Computed values

Crystal, Space group, System, Theory, Result, expt.
V₂Hf₂CN₂, Imm2, -, MACE-MPA-0 (machine-learned potential), B0 214 GPa, -
2H-GaP, -, (11-20) plane strained biaxially by -1.5%, GLLB-SC, calculated smallest valence-to-conduction band gap at the same k-point 2.076 eV, "GaP (P63mc): band gap 2.19 eV (nanostructure, film, 10 K, photoluminescence excitation)"
Cs2KIrH6, Fm-3m, -, r2SCAN, wavenumber of the lowest-lying optical phonon at the Brillouin zone centre (negative if imaginary) 69.58 cm^-1, -
GaPtSc, P-62m, -, PBEsol, atomic volume 16.9 Å³/atom, -